Calculated properties

monoclinic Y3Ga3Al (C2/m, no. 12) by r2SCAN → volume 22 Å³ per atom
orthorhombic HoNiAl4 (Cmcm, no. 63) by r2SCAN → volume 17 Å³ per atom
hexagonal DyCuIn (P-62m, no. 189) by r2SCAN → volume 21 Å³ per atom
orthorhombic Li2BaTe2 (Pnma, no. 62) by r2SCAN → volume 29 Å³ per atom
hexagonal K2S (P63/mmc, no. 194) by r2SCAN+rVV10 → volume 28 Å³ per atom; vs observed: K2S (Fm-3m): volume = 33.65 Å³/atom (diffraction)
In2AlN3 (Cmc21) by r2SCAN → volume 14 Å³ per atom
monoclinic Ba2GaGeP (P21/m, no. 11) by r2SCAN → volume 33 Å³ per atom
BaPd3Hg2 (P6/mmm) by r2SCAN → volume 22 Å³ per atom
Ti(CO3)2 (P21/c), no spin by r2SCAN → volume 12 Å³ per atom
orthorhombic Mg2TiO2(BO3) (Pbam, no. 55) by r2SCAN+U → volume 10 Å³ per atom
CaPr7Nb8O32 (C2) by r2SCAN → volume 14 Å³ per atom
monoclinic Ca2ScTaO6 (P21/c, no. 14) by r2SCAN+U+rVV10 → volume 12 Å³ per atom
trigonal EuMg2As2 (P-3m1, no. 164) by r2SCAN → volume 24 Å³ per atom
rhombohedral Sb8Te3 (R-3m, no. 166) by r2SCAN → volume 33 Å³ per atom
orthorhombic SrIr2Al5 (Immm, no. 71) by r2SCAN → volume 19 Å³ per atom
Ca6GaN5 (P63/mcm) by r2SCAN+rVV10 → volume 17 Å³ per atom
NbS (P-6m2) by r2SCAN+rVV10 → volume 16 Å³ per atom; vs observed: volume = 15.55 Å³/atom (diffraction)
monoclinic BiZn24V15O64 (Cm, no. 8) by r2SCAN → volume 11 Å³ per atom
ScRu2 (P63/mmc) by r2SCAN → volume 16 Å³ per atom
alpha-Zn3(PO4)2 by HSE06 → volume 13 Å³ per atom; vs observed: volume = 12.80 Å³/atom (diffraction)
monoclinic MnFe7(AsO4)8 (Pm, no. 6) by r2SCAN+U → volume 12 Å³ per atom
hexagonal Ti4GaAlN2 (P-6m2, no. 187) by r2SCAN → volume 13 Å³ per atom
triclinic BaAl2GeS6 (P1, no. 1) by r2SCAN → volume 24 Å³ per atom
KLaZrO4 (P4/nmm) by r2SCAN+rVV10 → volume 16 Å³ per atom
monoclinic Cs2(OH)Cl (P21/m, no. 11) by r2SCAN+rVV10 → volume 27 Å³ per atom
cubic ordered Mg0.75Zn0.25S (P-43m, no. 215) by r2SCAN+rVV10 → volume 22 Å³ per atom
triclinic Sr8Pt8Te8SO47 (P1, no. 1) by r2SCANh → volume 14 Å³ per atom
cubic Sc3VO6 (Ia-3, no. 206) by r2SCAN+rVV10 → volume 11 Å³ per atom
rhombohedral SmBi3O6 (R-3, no. 148) by r2SCAN → volume 18 Å³ per atom
Nb2GaC MAX phase by r2SCAN → volume 14 Å³ per atom
monoclinic Sr4Ir3O10 (P21/c, no. 14) by r2SCAN → volume 14 Å³ per atom
triclinic Cd7Si8BiAs4P12 (P1, no. 1) by r2SCANh → volume 22 Å³ per atom